Calculated properties

formula, space group, system, observed, functional, remark, result
NaBa2Ta3O10, P4/mmm, -, -, DFT (PBE), without LO-TO splitting, top optical phonon 913 cm⁻¹
Pb6CdZnSe8, No. 10, -, -, GFN1-xTB (tight binding), -, shear modulus (Hill average) 21.15 GPa; Young's modulus (Hill average) 57.76 GPa
Hf2Rh, No. 140, +1% (100) biaxial strain, -, DFT (r2SCAN), -, volume 19.4 Å³ per atom
Sr2HfZrO6, I4/m, -, -, HSE06@PBE, -, calculated band gap 5.76 eV
InTaSe4, No. 187, pressurized to 1 GPa, -, DFT (LDA), -, density of states within about 0.2 eV of the Fermi level 0.793 states/eV per atom
SnSi6C7, No. 160, pressurized to 2 GPa, -, DFT (PBE), -, change in volume -1.003 %
Ga2B3N3As2, No. 8, pressurized to 6 GPa, -, PBE0@PBE, -, calculated band gap 1.82 eV
KTiOS, No. 25, -, -, DFT (PBE), -, density 2.509 g/cm³; mean distance to the nearest neighbour 2.235 Å; lattice constant a 3.499 Å; lattice constant b 4.009 Å; lattice constant c 6.369 Å; mean distance from the S site to its 2 nearest neighbours 2.360 Å
TiRuO3, No. 161, -, -, PET-OMat-S (machine-learned potential), without LO-TO splitting, top optical phonon 617 cm⁻¹
fluorite-type CoSi2, Fm-3m, -2% biaxial strain in the (001) plane, -, DFT (PBEsol), -, "density of states within about 0.2 eV of the Fermi level 0.339 states/eV per atom; mean Fermi velocity 7.453 10⁵ m/s; energy relative to the unstrained cell 7.321 meV/atom; mean in-plane stress, positive in tension -4.571 GPa"
GeSi5C6, P3m1, -, -, DFT (LDA), -, volume 10.5 Å³ per atom
half-Heusler yttrium platinum bismuthide, -, -, -, DFT (LDA), -, lowest optical phonon at the zone centre (negative if imaginary) 125.1 cm⁻¹
aluminum monoxycarbide, No. 187, pressurized to 6 GPa, -, GW (G0W0@PBE), -, calculated smallest direct gap 3.479 eV
manganese chloride, No. 12, +2.4% (001) biaxial strain, -, rev-vdW-DF2, -, longest distance from Cl to its first shell of neighbours 2.549 Å; strain normal to the (001) plane -1.882 %
LaRu2P2, I4/mmm, +1.2% biaxial strain in the (110) plane, "unstrained LaRu2P2 (ThCr2Si2-type tetragonal, I4/mmm): a = 4.025, c = 10.662 Å (powder X-ray diffraction)", DFT (r2SCAN), -, lattice constant a 4.041 Å; lattice constant c 11.08 Å; density 7.396 g/cm³; mean distance to the nearest neighbour 2.511 Å; shortest distance from Ru to its first shell of neighbours 2.323 Å; longest distance from Ru to its first shell of neighbours 2.323 Å
InGaSSe, No. 164, +2.4% (0001) biaxial strain, -, PBE+D3(BJ), -, calculated band gap 0.23 eV
KAlRu2O6, No. 44, -0.5% (001) biaxial strain, -, DFT (r2SCAN), -, lattice constant a 5.772 Å; lattice constant b 7.171 Å; lattice constant c 5.188 Å; density 5.633 g/cm³; mean distance to the nearest neighbour 1.911 Å; shortest distance from K to its first shell of neighbours 2.297 Å
SrCaTi2O6, No. 121, +0.5% uniaxial strain parallel to [110], -, DFT (PBE), -, volume 11.9 Å³ per atom
BaTiO3, Amm2, at 9 GPa, "BaTiO3 (P4mm) at ambient pressure: electronic permittivity 5.8 (square of refractive index); BaTiO3 (orthorhombic, Amm2) at ambient pressure: refractive index 2.395 (at 589 nm, least principal value)", DFT (LDA), -, mean electronic relative permittivity 6.317; long-wavelength refractive index (mean over directions) 2.514
Li2CdSiS4, No. 82, -2% uniaxial strain parallel to [001], -, DFT (PBE), -, static permittivity 8.0
PtPdSi, No. 216, -, -, DFT (PBE), -, lattice constant a 5.733 Å; density 11.62 g/cm³; mean distance to the nearest neighbour 2.482 Å
VSnS4, -, "2D form, uniaxial ΔL/L0 = -2% along the in-plane direction orthogonal to a shortest lattice vector", -, DFT (PBE), -, work function 5.89 eV
LaRu3Si2, No. 191, +3% uniaxial strain parallel to [0001], unstrained LaRu3Si2 (P63/m): volume 16.55 Å³/atom (diffraction), r2SCAN+SOC, doubtful: it relaxed to a cell whose proportions differ from the given one's by over 8%, volume 16.8 Å³ per atom
Mg3Ir, No. 194, -, -, DFT (PBE), -, density of states within about 0.2 eV of the Fermi level 0.375 states/eV per atom